CaCrNiP2 [I-4m2] / DFT-r2SCAN / on-site magnetic moment m_Cr: 2.16 Bohr magnetons / on-site magnetic moment m_Ni: -0.36 Bohr magnetons / on-site magnetic moment m_P: -0.10 Bohr magnetons
Cs2PaI2Cl4 [I4/mmm] / r²SCAN+rVV10 / on-site magnetic moment m_Pa: 0.92 Bohr magnetons
LaCu3Ru4O12 [Im-3] / DFT-r2SCAN / on-site magnetic moment m_Cu: -0.42 Bohr magnetons / on-site magnetic moment m_Ru: 0.83 Bohr magnetons / on-site magnetic moment m_O: 0.07 Bohr magnetons
BaAg2PuCl8 [P-1] / r²SCAN+U / on-site magnetic moment m_Pu: 3.92 Bohr magnetons
NiPt [P4/nmm] / DFT-r2SCAN / on-site magnetic moment m_Ni: 0.89 Bohr magnetons / on-site magnetic moment m_Pt: 0.23 Bohr magnetons [measured: Ni0.5Pt0.5 (alloy, Fm-3m): ordered moment = 0.28 μB (for Ni, magnetic diffuse neutron scattering), ordered moment = 0.17 μB (for Pt, magnetic diffuse neutron scattering)]
NiPd5 [R32] / DFT-r2SCAN / on-site magnetic moment m_Ni: 1.21 Bohr magnetons
FeInCrF6 [C2] / r²SCAN+U / on-site magnetic moment m_Fe: 3.50 Bohr magnetons / on-site magnetic moment m_Cr: 2.42 Bohr magnetons
Cs2UTe3O12 [R-3m] / DFT-r2SCAN / on-site magnetic moment m_U: 0.94 Bohr magnetons
PuCl6 [R-3] / r²SCAN+rVV10 / on-site magnetic moment m_Pu: 2.73 Bohr magnetons / on-site magnetic moment m_Cl: -0.14 Bohr magnetons
CoCr2Ti3(PO4)6 [P1] / r²SCAN+U / on-site magnetic moment m_Co: 2.61 Bohr magnetons
K3CePa2Te6 [C2/m] / r²SCAN+rVV10 / on-site magnetic moment m_Ce: 1.21 Bohr magnetons / on-site magnetic moment m_Pa: 1.49 Bohr magnetons
K2Cu(SO4)2·6H2O [P21/c] / r²SCAN+U / on-site magnetic moment m_Cu: 0.78 Bohr magnetons